Computed values

HSE run on Cd4SSe3 (Pmm2) finished: computed E_gap = 1.56 eV
TASK run on B2Br3I3 (P-6), at 1 GPa finished: computed E_gap = 3.47 eV
HSE06+D3(BJ) run on Pd3Se5Te (R3), on the lattice of Pt3TeSe5 finished: computed E_gap = 0.00 eV
WC run on CoFe2 (P-3m1), +2.4% biaxial strain in the (0001) plane, other dimensions held finished: computed E_gap = 0.00 eV
GW (G0W0 from PBEsol) run on lanthanum fluoride (P63/mmc) finished: computed E_gap = 10.69 eV [expt.: LaF3 (P-3c1): band gap = 11.2 eV (at an unstated temperature)]
r²SCAN run on GePtSiTa2 (I4/m) finished: computed E_gap = 0.00 eV
HSE12 run on Pb2SeTe (R-3m) finished: computed E_gap = 1.14 eV [expt.: PbSe0.5Te0.5 (alloy, Fm-3m): band gap = 0.3 eV (300 K, optical gap)]
HSE06+D3 run on C6H14N4O6 (P21/c), +3% biaxial strain in the (100) plane finished: computed E_gap = 4.72 eV